Calculated properties

| formula | space group | system | theory | remark | result | experiment |
|---|---|---|---|---|---|---|
| SrAuGa2Sn | Imm2 | (100) surface, 6.5 Å film | r²SCAN | - | workfunction 3.91 eV | - |
| geikielite (MgTiO₃) | - | Ta substitutional on Mg (TaMg), site fraction 1/14 | BEEF-vdW | - | cell spin magnetic moment 3 Bohr magnetons; maximum atom-resolved spin moment 0.459 Bohr magnetons | - |
| monoclinic K1 Rb1 S4 Sb2(100) surface | C2, monoclinic | 19.0 Å thin film | TASK | - | CBM depth below vacuum 2.25 eV | - |
| monoclinic Au3 Pd4 Sn2(010) surface | C2/m, monoclinic | 4.1 Å thin film | HSE06 | doubtful | density of states N(E) averaged over approximately E_F ± 0.2 eV 0.356 states/eV per atom | - |
| tetragonal As1 Cu1 O1 Pd1(100) surface | P4/nmm, tetragonal | 7.8 Å thin film | LDA | - | density of states N(E) averaged over approximately E_F ± 0.2 eV 0.567 states/eV per atom | - |
| Pb7STe6 | C2/m | neutral S interstitial, 42-atom cell | r²SCANh | - | calculated widest band gap in the vicinity of the Fermi level 1.236 eV; calculated occupied-unoccupied gap 1.236 eV | - |
| tetragonal Co1 Mn3(110) surface | P4/mmm, tetragonal | 7.9 Å thin film | GGA-PBEsol | doubtful | γ_surf 2.63 J/m^2 | - |
| tetragonal Ni1 Ru4 V3(100) surface | I4/mmm, tetragonal | 10.5 Å thin film | r²SCAN+rVV10 | - | density of states N(E) averaged over approximately E_F ± 0.2 eV 0.954 states/eV per atom | - |
| Cu3Nb2O8 | P-1 | (001) surface, 11.5 Å film | GGA-PBEsol | not the ground state | density of states N(E) averaged over approximately E_F ± 0.2 eV 0.191 states/eV per atom; spin polarization near E_F 38.01 %; maximum atom-resolved spin moment 0.574 Bohr magnetons | - |
| CmPt2 | Fd-3m | neutral Pt vacancy, 24-atom cell | LDA | - | density of states N(E) averaged over approximately E_F ± 0.4 eV 0.696 states/eV per atom; spin polarization near E_F -26.93 %; cell spin magnetic moment 55.3 Bohr magnetons; maximum atom-resolved spin moment 6.641 Bohr magnetons | - |
| cubic Ga1 Mn1 Rh2 | Fm3̄m, cubic | - | v2-sregTM | - | density of states N(E) averaged over approximately E_F ± 0.4 eV 0.607 states/eV per atom; spin polarization near E_F 72.00 %; maximum atom-resolved spin moment 3.497 Bohr magnetons | - |
| trigonal Hg5 S6 Zn1 | P3m1, trigonal | neutral Hg self-interstitial (Hgᵢ), 36-atom supercell, elemental reference states | r²SCAN | - | formation energy 1.38 eV | - |
| rhombohedral O6 Ru1 Sr4 | R3̄c, rhombohedral | - | HSE06 | - | calculated energy band gap 1.57 eV | - |
| orthorhombic Au1 In1 Ti1 | Cmcm, orthorhombic | - | GGA-PBEsol | - | calculated energy band gap 0.00 eV | - |
| monoclinic Hf1 La2 O5 | C2/c, monoclinic | neutral O-site vacancy (VO) (site 3 of 3), 48-atom supercell, elemental reference states | r²SCAN | - | formation energy 6.79 eV | - |
| tetragonal Al1 B2 Mn2 | P4/mbm, tetragonal | - | GGA-PBEsol | - | density of states N(E) averaged over approximately E_F ± 0.4 eV 0.541 states/eV per atom; spin polarization near E_F 31.89 %; maximum atom-resolved spin moment 0.479 Bohr magnetons | Al1 B2 Mn2 (Cmmm): ordered moment 0.71 μB (for Mn, 1.6 K, neutron powder diffraction) |
| CeNiB4 | I4/mmm | neutral Ce vacancy (20-fold site), 24-atom cell, from the pure elements | HSE06 | doubtful: it includes the strain energy of another functional's geometry | formation energy 6.45 eV | - |
| rhombohedral Ca1 I1 N1 Sr1(112̄0) surface | R3̄m, rhombohedral | 5.8 Å thin film | r²SCAN+D3(BJ)-ATM+SOC | doubtful: it includes the strain energy of another functional's geometry | γ_surf 0.77 J/m^2 | - |
| orthorhombic Mg1 O4 Si1 Zn1 | Pmc2₁, orthorhombic | neutral Mg-site vacancy (VMg), supercell size: 28 atoms | DD-r²SCANH | doubtful: a hybrid seldom loses a moment, so this one has probably kept a false state from its start | calculated widest band gap in the vicinity of the Fermi level 4.654 eV; calculated occupied-unoccupied gap 1.541 eV; cell spin magnetic moment 0.000 Bohr magnetons; maximum atom-resolved spin moment 0.598 Bohr magnetons | - |
| TiTaW6 | P4/mmm | V substituting for Ta, 1 in 4 | rVV10 | - | density of states N(E) averaged over approximately E_F ± 0.4 eV 0.605 states/eV per atom | - |
| InGa3P3As | R3m | (11-20) surface, 5.9 Å film | GGA-PBEsol | - | CBM depth below vacuum 4.93 eV | - |
| rhombohedral Pt1 S8 Sn3 | R3̄m, rhombohedral | - | rev-vdW-DF2 | - | E_f -0.51 eV atom⁻¹ | - |
| ZrCoC | P-62m | neutral C vacancy (9-fold site), 27-atom cell, from the pure elements | r²SCAN | - | formation energy 2.09 eV | - |
| triclinic Ge1 H2 K3 N1 O3 | P1̄, triclinic | In substitutional on Ge (InGe), site fraction 1/4 | r²SCAN | - | substitution energy 3.85 eV | - |